First-principles data

trigonal ordered LiSr1.5Ca0.5YMg5N6 (P3m1) by DFT (r2SCAN) => shear elastic modulus 80 GPa, Young modulus 194 GPa
triclinic SbB3S6 (P-1), gap: HSE06, wavelength: 589, thickness: 500 by r2SCAN with spin-orbit coupling, by independent particles and with the shift to HSE06's gap, where absorption reaches 1 per μm (remark: by direct transitions alone, 0.05 eV above the indirect gap) => absorption onset (α = 1 μm⁻¹) with SOC 3.24 eV
monoclinic BeZnSi2As4 (Pc) by hybrid DFT (HSE06) => ΔEf -0.27 eV/atom
monoclinic Ca3N2 (C2/m) by DFT (r2SCAN) => shear elastic modulus 35 GPa, Young modulus 91 GPa
AgBiNiTeO6 (Pc) by r2SCANh => volume per atom 12.1 Å³/atom
orthorhombic Sr2Pa2O7 (Imma) by DFT (r2SCAN) => volume per atom 16.6 Å³/atom
Ta4Co8Ga3Al (P4/mmm) by DFT (r2SCAN) => current spin polarisation (positive for majority spin) 100 %, minimum plasma frequency over all directions 3.09 eV, largest plasma energy ħω_p along any direction 3.15 eV, resistivity–mean free path product 26.3 10⁻¹⁶ Ω m², best-axis ρλ product 25.9 10⁻¹⁶ Ω m², highest ρλ among the transport axes 27.1 10⁻¹⁶ Ω m²
trigonal Si7C7H (P-3m1) by r2SCAN+rVV10 => volume per atom 10.3 Å³/atom
orthorhombic MgCl2 (Pnnm) by DFT (r2SCAN) => net spin moment 0.00 μB per atom
TiTaS (P4/nmm) by DFT (r2SCAN) => volume per atom 17.2 Å³/atom
cubic MgSc2O4 (Fd-3m) by derived from the study of a defect (r2SCAN, against HSE06's band edges), and from the study of self-trapping (r2SCAN, with the carrier's self-interaction removed) => hole-to-proton replacement energy -1.29 eV
TaMo2C3 (P63/mmc) by DFT-PBEsol => B0 359 GPa
Rb2GdScO4 (P2/m), gap: HSE06, wavelength: 589, thickness: 500 by r2SCAN+rVV10 with independent particles and HSE06's gap, at 589 nm => refractive index at 589 nm (for photon energies below the direct gap) 1.92, optical birefringence at λ = 589 nm (provided ħω is below the direct bandgap) 0.084
ThHf2N3 (P-3m1) by DFT (r2SCAN) => volume per atom 13.2 Å³/atom
monoclinic Ba2(O2)(OH)2 (P21/c) by DFT (r2SCAN) => volume per atom 14.4 Å³/atom
rhombohedral CdZnO(OH)F (R-3m), (0001) surface by HSE06, as a correction to r2SCAN+rVV10 => ionization energy I from DFT-HSE06 9.08 eV, electron affinity χ of the lowest-energy surface calculated with HSE06 6.00 eV
monoclinic Na5TlCo2Hf2V6O24 (C2) by DFT (r2SCAN) => OH* binding free energy ΔG_OH -1.30 eV, η_OER 1.53 V, free energy change from *OH to *O 1.02 eV, abs(ΔG_O* − ΔG_OH* − 1.6 eV) 0.58 eV
monoclinic TlGaS2 by r2SCAN+rVV10 => B0 40 GPa
LiF (P63/mmc) by DFT (r2SCAN) => crystal density 2.70 g/cm³, E_hull (compound itself excluded from the hull) 23 meV per atom, crystal binding energy relative to isolated atoms 4.38 eV/atom [observed: LiF (Fm-3m): cohesive energy 4.46 eV per atom (with the zero-point energy taken out); LiF (rock-salt, Fm-3m): density 2.6 g/cm³]
MnCoP (Pnma), (101) surface by DFT (r2SCAN) => work function φ 4.15 eV
orthorhombic Rb2LiVSe4 (Fddd) by hybrid DFT (HSE06) => calculated energy gap 2.07 eV
BaCu2Te2 (I4/mmm) by r2SCAN+rVV10 => volume per atom 25.4 Å³/atom
tetragonal Li3Ba4ZrSi4 (P-42m) by r2SCAN+rVV10 => ΔEf -0.43 eV/atom
TaS3 (C2/m), no spin by r2SCAN+rVV10 => crystal density 6.33 g/cm³, crystal binding energy relative to isolated atoms 5.34 eV/atom [observed: TaS3 (phase not stated): density 5.959 g/cm³ (x-ray)]
triclinic GdIn17As6Se36 (P1) by r2SCAN+rVV10 => ΔEf -0.56 eV/atom
orthorhombic MgGa3GeN5 (Cmc21) by DFT (r2SCAN) => B0 181 GPa
rhombohedral CsY3Sb2Te2 (R-3m) by r2SCAN+rVV10 (remark: without spin-orbit coupling) => calculated energy gap 0.08 eV
Nb3F7 (Cmce), (010) surface, slab: large by the study of adsorption in HSE06 (starting from r2SCAN+rVV10's structures) => adsorption energy E_ads of CO calculated with the HSE06 hybrid functional -0.51 eV
orthorhombic SrNbO3 (Cmcm) by DFT (r2SCAN) => crystal density 5.58 g/cm³, E_hull (compound itself excluded from the hull) 89 meV per atom, crystal binding energy relative to isolated atoms 6.36 eV/atom, density of states at the Fermi level 0.21 per eV per atom
Ba2LuSi2O2Se4F3 (P4/mmm) by DFT (r2SCAN) => calculated energy gap 2.60 eV
monoclinic Cu2CdGeTe3Se (Cm) by HSE06+D3 => net spin moment 0.00 μB per atom
monoclinic HfTaO3N (P21), ion: Li, by: interstitial, directions: 1 by HSE06 (on a learned potential's structures, which DFT didn't relax again where its forces were small, with any size correction from that potential's own relaxations, and in HSE06's lattice) => HSE06-calculated migration energy Em of Li_i along the easiest route 1.22 eV